Computed values

Calculations on ordered Zr₀.₅Ti₀.₅O₂ (Pmma) (under biaxial strain of -4.5% in the (001) plane) with DFT-r2SCAN yield a computed band gap of 2.90 eV. As measured, unstrained Zr0.5Ti0.5O2 (alloy, Pbcn) has a band gap of 3.65 eV (diffuse reflectance at room temperature).